First-principles data

La3Sn in Pm-3m; GGA-PBEsol; volume per atom 30.9 Å^3/atom; vs experiment: volume = 33.65 Å³/atom (diffraction)
tetragonal Ba₂SnTiO₆ in P4/mmm, No. 123, +0.8% biaxial strain parallel to (001); GGA-PBE; volume per atom 14.0 Å^3/atom
monoclinic ordered Ge₀.₂₅Sn₀.₇₅O₂ in C2/m, No. 12; rigid-ion Morse (force field); volume per atom 11.3 Å^3/atom
B1 rubidium fluoride; r²SCAN; volume per atom 22.4 Å^3/atom; vs experiment: volume = 22.43 Å³/atom (diffraction)
hexagonal ZnGeN₂ (zinc germanium dinitride) in P6̄m2, No. 187; rVV10; volume per atom 13.8 Å^3/atom; vs experiment: ZnGeN2 (Pna21): volume = 11.40 Å³/atom (diffraction)
trigonal ScTiAl₂O₆ in P3̄m1, No. 164; GGA-PBE; volume per atom 10.4 Å^3/atom
Hf2WMoN4 in C2/m, at 1.5 GPa; r²SCAN; volume per atom 10.8 Å^3/atom
trigonal ScInYN₃ in P3̄m1, No. 164, +1.5% biaxial strain parallel to (0001); GGA-PBE; volume per atom 13.4 Å^3/atom